Simulation summary

Crystal; Space group; System; Method; Result; measured
RuZnSn; Cmcm; -; r2SCAN; "shear modulus 63 GPa; Young's modulus 165 GPa"; -
CuGa intermetallic; Pnma; -; r2SCAN; "shear modulus 38 GPa; Young's modulus 101 GPa"; -
zinc-blende beryllia; -; -; r2SCAN; "strongest Raman line above 50 cm⁻¹ 722 cm⁻¹; scattering efficiency of the strongest Raman line above 50 cm⁻¹ 9.1 10⁻⁹ per cm and steradian; scattering efficiency of all the Raman lines above 50 cm⁻¹, longitudinal ones aside 9.1 10⁻⁹ per cm and steradian; share of the strongest Raman line in the spectrum's area 100 %; highest vibration at Γ, without the longitudinal shift 722 cm⁻¹"; BeO (bromellite, P63mc): highest zone-centre phonon = 1097 cm⁻¹ (Raman)
scheelite-type dysprosium niobate; -; -; r2SCAN; static permittivity 18.6; DyNbO4 (C2/c): static permittivity = 17.8 (ceramic, microwave frequency (GHz))
rubidium copper oxide RbCuO; I4/mmm; -; r2SCAN; bulk modulus 31 GPa; -
(001)-oriented CuSbP2 surface; I-42d; slab: large; RPBE; "adsorption energy of COOH by RPBE -0.54 eV; adsorption energy of HCOO by RPBE -0.39 eV; adsorption energy of COOH less that of HCOO by RPBE -0.15 eV"; -
AgAsO3; F-43m; -; r2SCAN; volume 11.3 Å³ per atom; AgAsO3 (Pca21): volume = 13.57 Å³/atom (diffraction)
manganese indium nitride Mn2InN; R-3m; -; r2SCAN; volume 14.5 Å³ per atom; -